Computed values

r2SCAN meta-GGA predicts that K₃LuV₂O₈ in P2₁/m, #11 has a volume of 16 Å³ per atom. Experiment gives K3LuV2O8 (P-3m1) a volume of 16.07 Å³/atom (293 K, diffraction).

r2SCAN meta-GGA predicts that Cu₅Au₆Ga in Immm, #71 has a volume of 15 Å³ per atom.

r2SCAN meta-GGA gives ZrCo2Ga3 in P6/mmm a volume of 14 Å³ per atom.

r²SCAN+rVV10 predicts that YInGa₂Br₆ in R3, #146 has a volume of 35 Å³ per atom.

r2SCAN meta-GGA predicts that Ti₈NiSb₂ in C2/m, #12 has a volume of 17 Å³ per atom.

r2SCAN meta-GGA predicts that TiNiRh₂ in P4/mmm, #123 has a volume of 13 Å³ per atom.

r2SCAN meta-GGA predicts that CaLaAuZn in F4̄3m, #216 has a volume of 25 Å³ per atom.

r2SCAN meta-GGA gives YZrZn in P4/nmm, #129 a volume of 24 Å³ per atom.

r2SCAN meta-GGA predicts that CuZn₂GaSe₄ in R3m, #160 has a volume of 23 Å³ per atom.

r²SCAN+rVV10 predicts that Tm₅Sb₃ in P6₃/mcm, #193 has a volume of 26 Å³ per atom. Experiment gives Tm5Sb3 (Pnma) a volume of 26.37 Å³/atom (273 K, diffraction).

r2SCAN meta-GGA gives ZrVB3 in Cmcm a volume of 10 Å³ per atom.

r²SCAN+rVV10 predicts that (NH₄)₃KCu₂Cl₈·4H₂O in P4̄, #81 has a volume of 12 Å³ per atom.